crystal; symmetry; method; ΔE_f [eV/atom]; experiment
rock-salt MnO; Fm-3m; SCAN; -1.81; formation enthalpy = -385.2 kJ/mol (powder, tabulated thermochemical value)
Lu2O3 (lutetia); No. 206; vdW-DF3-opt2; -3.75; formation enthalpy = -1877 kJ/mol (powder, 298.15 K, assessed combustion calorimetry)